NiAl2 (C2/m) by PET-OMat-S (machine-learned potential) => volume 13.5 Å³/atom
MnP-type molybdenum monoarsenide (Pnma, no. 62) by SevenNet-l3i5 (machine-learned potential) => volume 16.5 Å³/atom
Cs2Ga2Cl3F3 (R3m) by DFT-PBEsol => volume 23.2 Å³/atom
Na2BrCl (P4/mmm) by TPSS => volume 25.0 Å³/atom
Pt5Y (P6/mmm, no. 191) by PET-OMat-S (machine-learned potential) => volume 18.4 Å³/atom
ordered Hf0.75Zr0.25O2 (P1, no. 1) by DFT-PBEsol => volume 11.4 Å³/atom
NbO4V (Imm2, no. 44) by DFT-PBEsol => volume 17.5 Å³/atom
As2S3Y4 (P-6m2, no. 187) by optB88-vdW => volume 25.6 Å³/atom
ordered Zr0.5Ti0.5N (Pmmn, no. 59) by DFT-PBEsol => volume 10.6 Å³/atom
rock-salt ytterbium monosulfide by MACE-MPA-0 (machine-learned potential) => volume 22.6 Å³/atom; vs experiment: volume = 22.87 Å³/atom (diffraction)
ordered Cd0.4Zn0.6S (R3m, no. 160) by DFT-PBE => volume 22.5 Å³/atom
cobalt arsenide (Pnma, no. 62) by DFT-PBE => volume 13.5 Å³/atom; vs experiment: volume = 13.52 Å³/atom (diffraction)
InN4SbSr2 (C2/m, no. 12) by DFT-PBE => volume 14.9 Å³/atom
Al3N4Y (Cmmm, no. 65) by revTPSS => volume 10.0 Å³/atom
AlGa2In5P8 (Pm, no. 6) by PET-OMAD-S (machine-learned potential) => volume 23.4 Å³/atom
ordered PbS0.75Se0.25 (R-3m, no. 166) by PET-OMat-S (machine-learned potential) => volume 27.8 Å³/atom
NbW (Pm-3m, no. 221) by PW91 => volume 16.9 Å³/atom
caesium calcium bromide (P63/mmc, no. 194) by DFT-PBEsol => volume 36.3 Å³/atom
NaSbSeTe (P2/m, no. 10) by DFT (LDA) => volume 27.2 Å³/atom
CsKPdBr4 (Pmmm) by DFT-PBE => volume 40.4 Å³/atom
antimony(III) selenide (Pnma, no. 62) by PBE+D3(BJ) => volume 26.4 Å³/atom; vs experiment: volume = 26.92 Å³/atom (diffraction)
CsCl-type AgLi by PBE+D3(BJ) => volume 14.6 Å³/atom; vs experiment: volume = 15.90 Å³/atom (diffraction)
Bi2Te2Se (R-3m) by SevenNet-l3i5+D3(BJ) (machine-learned potential) => volume 31.7 Å³/atom
ordered Hf0.5Ti0.5O2 (Pc, no. 7) by CHGNet 0.3.0 (machine-learned potential) => volume 11.1 Å³/atom